Simulation summary

hexagonal Al3Ni2Y in P6/mmm, No. 191 | r²SCAN (remark: doubtful: the average over energy may be far from the value at the Fermi level itself, and can even change the other way) | density of states within about 0.4 eV of the Fermi level: 0.442 states/eV per atom
tetragonal AlTi2La3O9 in P4/mmm, No. 123, (100) in-plane biaxial strain of +1% | r²SCAN | density of states within about 0.4 eV of the Fermi level: 0.330 states/eV per atom | energy relative to the unstrained cell: 2.929 meV/atom | mean in-plane stress, positive in tension: 3.825 GPa
trigonal Al2WTi in P3m1, No. 156 | SCAN | density of states within about 0.4 eV of the Fermi level: 0.804 states/eV per atom
orthorhombic W3NbSe8 in Pmm2, No. 25, (010) plane strained biaxially by -3%, remaining dimensions unchanged | GFN1-xTB (tight binding) | density of states within about 0.4 eV of the Fermi level: 0.326 states/eV per atom | energy relative to the unstrained cell: 19.77 meV/atom | mean in-plane stress, positive in tension: -5.928 GPa
MgMn6Sn6 in P6/mmm, spins ferromagnetic | PBE | density of states within about 0.4 eV of the Fermi level: 0.580 states/eV per atom | spin polarisation near the Fermi level: -30.86 % | largest spin moment on one atom: 2.248 μB; vs experiment: MgMn6Sn6 (P6/mmm): ordered moment 2.29 μB (single crystal, for Mn, 5 K, single-crystal neutron diffraction)
B2 ZnMn in Pm-3m, No. 221, (001) in-plane biaxial strain of -0.8% | PW91 | density of states within about 0.4 eV of the Fermi level: 0.618 states/eV per atom | largest spin moment on one atom: 3.355 μB; vs experiment: unstrained Mn0.50Zn0.50 (alloy, β1, CsCl type, Pm-3m): ordered moment 3.4 μB (for Mn, canted, total Mn moment, neutron diffraction)
tetragonal WPO4 in I41/a, No. 88 | PBEsol (remark: doubtful) | density of states within about 0.4 eV of the Fermi level: 0.551 states/eV per atom
Cr5Te8 in P-3m1, at 2 GPa | PBE | density of states within about 0.4 eV of the Fermi level: 0.445 states/eV per atom | spin polarisation near the Fermi level: 62.93 % | largest spin moment on one atom: 2.963 μB
monoclinic WNb3O8 in P2/m, No. 10, under 10 GPa | PBE | density of states within about 0.4 eV of the Fermi level: 0.429 states/eV per atom
Cr2WMoN4 in P3m1, P3m1 order with 9% unlike pairs | PBE | density of states within about 0.4 eV of the Fermi level: 0.580 states/eV per atom
hexagonal Mo2NbN3 in P-6m2, No. 187, (10-10) in-plane biaxial strain of -1% | r²SCAN | density of states within about 0.4 eV of the Fermi level: 0.415 states/eV per atom | energy relative to the unstrained cell: 4.429 meV/atom | mean in-plane stress, positive in tension: -6.927 GPa
tetragonal NbGaCu4O8 in I-4m2, No. 119 | LDA (remark: doubtful: the run may have ended in a false, metastable or unconverged electronic or spin state) | density of states within about 0.4 eV of the Fermi level: 0.603 states/eV per atom | largest spin moment on one atom: 0.000 μB